Simulation summary

* Bi2SbS3 in P-3m1: PET-OMat-S (machine-learned potential) atomic volume 25 Å³/atom
* Mn3Co3S8 in R-3m, +2.4% biaxial strain in the (0001) plane: GGA-PBE atomic volume 16 Å³/atom
* NiCl2 in P-3m1: DFT-LDA atomic volume 18 Å³/atom; vs measured: NiCl2 (R-3m): volume 20.31 Å³/atom (diffraction)
* GeSiO4 in Cmmm, -0.8% biaxial strain in the (001) plane: rigid-ion Morse (force field) atomic volume 9 Å³/atom
* Al4As3Sb in Cm, +0.5% biaxial strain in the (010) plane: SevenNet-l3i5+D3(BJ) (machine-learned potential) atomic volume 25 Å³/atom
* ScAg2 in I4/mmm: PET-OMat-S (machine-learned potential) atomic volume 19 Å³/atom
* Cu9EuMg2 in P6_3/mmc: DFT-LDA atomic volume 14 Å³/atom
* Al18Ni3Co4V in Cm: GGA-PBE atomic volume 14 Å³/atom
* Au5Bi in R32: PET-MAD-S 1.6 (machine-learned potential) (remark: doubtful: it relaxed to a cell whose proportions differ from the given one's by over 8%) atomic volume 19 Å³/atom
* Sc5In2N7 in Immm, Immm order with 29% unlike pairs: PET-MAD-S 1.6 (machine-learned potential) atomic volume 12 Å³/atom
* Rb2WHgF6 in Fm-3m: GGA-PBEsol atomic volume 22 Å³/atom
* Al2Y3BN6 in P3m1: GGA-PBE atomic volume 14 Å³/atom
* Hf3PbSe8 in Cmmm, +1.5% uniaxial strain parallel to [010]: GGA-PBEsol atomic volume 27 Å³/atom
* ordered PbS0.2Se0.4Te0.4 in R3m, +1.2% biaxial strain parallel to (0001): GGA-PBEsol atomic volume 30 Å³/atom
* MnLaSi2 in Cmcm: SevenNet-l3i5 (machine-learned potential) atomic volume 19 Å³/atom; vs measured: volume 18.86 Å³/atom (293 K, diffraction)
* ordered Ta0.5Nb0.5VO5 in Pm: r2SCAN meta-GGA atomic volume 13 Å³/atom
* cubic elpasolite GdNaCs2F6: PBE+U atomic volume 20 Å³/atom
* BaTiO3 in Amm2, +2.4% biaxial strain in the (001) plane: PET-MAD-S 1.6 (machine-learned potential) atomic volume 14 Å³/atom; vs measured: unstrained BaTiO3 (Amm2): volume 12.87 Å³/atom (diffraction)
* AlIn2N3 in P-3m1: GGA-PBE atomic volume 11 Å³/atom
* ordered Hf0.5Ti0.5CrN2 in P2/m: GGA-PBEsol atomic volume 9 Å³/atom
* ordered In1.5Al0.5BN3 in P31m: GGA-PBE atomic volume 12 Å³/atom
* Cd2SO in P4/mmm: GGA-PBE atomic volume 17 Å³/atom
* BiCuS2 in R3m: GGA-PBE atomic volume 24 Å³/atom; vs measured: BiCuS2 (Pnma): volume 21.81 Å³/atom (diffraction)
* ReMo3S8 in P-6m2, -1.2% biaxial strain parallel to (0001): r²SCAN+D3(BJ) atomic volume 18 Å³/atom